Computed values

CaCuMg<sub>30</sub>O<sub>32</sub> (P4/mmm) by r²SCAN shifted to the HSE06 gap => refractive index at 589 nm (across c) 1.66, refractive index at 589 nm (along c) 1.67
As2Se2S (C2/m) by r²SCAN+rVV10 shifted to the HSE06 gap => refractive index at 589 nm (at 37° from a) 4.46, refractive index at 589 nm (at 19° from c) 5.20, refractive index at 589 nm (along b) 5.89 [experimental value: As2Se2S (amorphous): refractive index 2.7 (at 1550 nm)]
silicon monotelluride (SiTe) (Cm) by r²SCAN+rVV10 shifted to the HSE06 gap => refractive index at 589 nm (along c) 1.73, refractive index at 589 nm (along b) 3.32, refractive index at 589 nm (perpendicular to the bc plane) 3.56
K2InGaO4 (I-4) by r²SCAN shifted to the HSE06 gap => refractive index at 589 nm (across c) 1.79, refractive index at 589 nm (along c) 1.75
Cs<sub>2</sub>Cu<sub>3</sub>HfF<sub>12</sub> (R-3m) by r²SCAN shifted to the HSE06 gap => refractive index at 589 nm (across c) 1.51, refractive index at 589 nm (along c) 1.44
BaAg4S3 (Cmcm) by r²SCAN shifted to the HSE06 gap => refractive index at 589 nm (along a) 2.89, refractive index at 589 nm (along b) 3.12, refractive index at 589 nm (along c) 2.84
CsZnGaAs<sub>2</sub> (C2/m) by r²SCAN+rVV10 shifted to the HSE06 gap => refractive index at 589 nm (nearly perpendicular to the ab plane) 3.18, refractive index at 589 nm (along b) 3.34, refractive index at 589 nm (at 4° from a) 3.79
Mg14CrVO16 (P4/mmm) by r²SCAN+U shifted to the HSE06 gap => refractive index at 589 nm (across c) 1.73, refractive index at 589 nm (along c) 1.74
CaGaNbO5 (C2/c) by r²SCAN shifted to the HSE06 gap => refractive index at 589 nm (along b) 2.02, refractive index at 589 nm (nearly perpendicular to the bc plane) 2.04, refractive index at 589 nm (at 9° from c) 2.06
elemental silicon (Si) (P2<sub>1</sub>/m) by r²SCAN shifted to the HSE06 gap => refractive index at 589 nm (nearly perpendicular to the bc plane) 3.75, refractive index at 589 nm (along b) 3.76, refractive index at 589 nm (at 5° from c) 4.04 [experimental value: Si (Fd-3m): refractive index 3.42 (infrared)]
lithium nickel dioxide (LiNiO<sub>2</sub>) (P2<sub>1</sub>/c) by r²SCAN+U shifted to the HSE06 gap => refractive index at 589 nm (at 29° from a) 2.49, refractive index at 589 nm (at 11° from b) 2.67, refractive index at 589 nm (at 9° from c) 2.90
SrLaNpO<sub>6</sub> (P-31c) by r²SCAN shifted to the HSE06 gap with spin–orbit coupling => refractive index at 589 nm (across c) 2.17, refractive index at 589 nm (along c) 2.07
Cs<sub>2</sub>KUS<sub>4</sub> (P2/m) by r²SCAN+rVV10 shifted to the HSE06 gap => refractive index at 589 nm (at 49° from a) 2.09, refractive index at 589 nm (along b) 2.28, refractive index at 589 nm (at 32° from c) 2.37
RbHg<sub>2</sub>AlSe<sub>4</sub> (I222) by r²SCAN+rVV10 shifted to the HSE06 gap => refractive index at 589 nm (along a) 2.86, refractive index at 589 nm (along b) 2.62, refractive index at 589 nm (along c) 2.31
LaInS3 (Pnma) by r²SCAN shifted to the HSE06 gap => refractive index at 589 nm (along a) 3.06, refractive index at 589 nm (along b) 3.05, refractive index at 589 nm (along c) 3.01
CaTi<sub>2</sub>O<sub>5</sub> (Pmmn) by r²SCAN shifted to the HSE06 gap => refractive index at 589 nm (along a) 1.96, refractive index at 589 nm (along b) 1.99, refractive index at 589 nm (along c) 2.09
YIn<sub>2</sub>GaS<sub>6</sub> (C2/c) by r²SCAN+rVV10 shifted to the HSE06 gap => refractive index at 589 nm (at 28° from c) 2.48, refractive index at 589 nm (along b) 2.57, refractive index at 589 nm (at 50° from a) 2.58
Ga<sub>2</sub>TeSe<sub>2</sub> (I4<sub>1</sub>md) by r²SCAN+rVV10 shifted to the HSE06 gap => refractive index at 589 nm (across c) 2.79, refractive index at 589 nm (along c) 2.77
CuZn2F8 (P-1) by r²SCAN+rVV10 shifted to the HSE06 gap => refractive index at 589 nm (at 29° from a) 1.88, refractive index at 589 nm (at 39° from c) 2.58, refractive index at 589 nm (at 29° from b) 2.80
Na<sub>2</sub>HfSi<sub>2</sub>O<sub>7</sub> (P-1) by r²SCAN shifted to the HSE06 gap => refractive index at 589 nm (at 25° from b) 1.66, refractive index at 589 nm (at 19° from c) 1.67, refractive index at 589 nm (at 31° from a) 1.69
SbF3 (Pnma) by r²SCAN+rVV10 shifted to the HSE06 gap => refractive index at 589 nm (along a) 1.67, refractive index at 589 nm (along b) 1.76, refractive index at 589 nm (along c) 1.76 [experimental value: SbF3 (Ama2): refractive index 1.574 (at 589 nm, least principal value), refractive index 1.587 (powder, at 589 nm, least principal value, grain immersion in white light)]
BaMgBe2(BO3)2F2 (P-3c1) by r²SCAN shifted to the HSE06 gap => refractive index at 589 nm (across c) 1.66, refractive index at 589 nm (along c) 1.62
Ag<sub>10</sub>Ge<sub>3</sub>S<sub>11</sub> (P-1) by r²SCAN shifted to the HSE06 gap => refractive index at 589 nm (at 35° from a) 2.81, refractive index at 589 nm (at 46° from c) 2.84, refractive index at 589 nm (at 48° from b) 2.86
Ca<sub>3</sub>Mo<sub>2</sub>Si<sub>4</sub>O<sub>14</sub> (C2/c) by r²SCAN+U shifted to the HSE06 gap => refractive index at 589 nm (nearly perpendicular to the bc plane) 1.84, refractive index at 589 nm (along b) 1.87, refractive index at 589 nm (at 10° from c) 1.92
CaCe(CO<sub>3</sub>)<sub>2</sub>F (C2/c) by r²SCAN+U shifted to the HSE06 gap => refractive index at 589 nm (along b) 1.62, refractive index at 589 nm (along a) 1.62, refractive index at 589 nm (perpendicular to the ab plane) 1.71
2H-zinc(II) sulfide by r²SCAN shifted to the HSE06 gap => refractive index at 589 nm (across c) 2.36, refractive index at 589 nm (along c) 2.38 [experimental value: ZnS (hexagonal, P63mc): refractive index 2.35 (at 633 nm, in the basal plane); ZnS (wurtzite, P63mc): refractive index 2.35 (single crystal, at 671 nm, along c, artificial crystals, microscope)]
Cs3Rb2CeF9 (P-3m1, #164) by r²SCAN shifted to the HSE06 gap => refractive index at 589 nm (across c) 1.46, refractive index at 589 nm (along c) 1.47
Na<sub>2</sub>LiCdBr<sub>5</sub> (Cmc2<sub>1</sub>) by r²SCAN+rVV10 shifted to the HSE06 gap => refractive index at 589 nm (along a) 1.86, refractive index at 589 nm (along b) 1.87, refractive index at 589 nm (along c) 1.86
Cd<sub>2</sub>GeP<sub>4</sub> (Pnma) by r²SCAN shifted to the HSE06 gap => refractive index at 589 nm (along a) 3.81, refractive index at 589 nm (along b) 3.28, refractive index at 589 nm (along c) 3.87
SnN<sub>2</sub>Se<sub>2</sub> (C2/m) by r²SCAN+rVV10 shifted to the HSE06 gap => refractive index at 589 nm (perpendicular to the ab plane) 2.38, refractive index at 589 nm (along b) 2.81, refractive index at 589 nm (along a) 2.83
RbCeScSe5 (Cmcm, #63) by r²SCAN+rVV10 shifted to the HSE06 gap => refractive index at 589 nm (along a) 3.53, refractive index at 589 nm (along b) 3.57, refractive index at 589 nm (along c) 3.09
LiCaNpO<sub>5</sub> (C2/c) by r²SCAN shifted to the HSE06 gap with spin–orbit coupling => refractive index at 589 nm (along b) 2.07, refractive index at 589 nm (at 56° from a) 2.08, refractive index at 589 nm (at 31° from c) 2.12